Simulation summary

Compound, Symmetry, System, expt., Method, Remark, Result
Ti, P6/mmm, "+3% biaxial strain in the (10-10) plane, other dimensions held", -, GFN1-xTB (tight binding), -, energy difference ΔE with respect to the unstrained lattice 32.94 meV per atom; mean biaxial stress (tension positive) 8.121 GPa
sulphur, "P3₁21, No. 152", -, "S (Fddd): volume = 26.15 Å³/atom (293 K, diffraction)", PET-OMAD-S+D3(BJ) (machine-learned potential), doubtful: it relaxed to a cell whose proportions differ from the given one's by over 8%, volume per atom 20.3 A^3/atom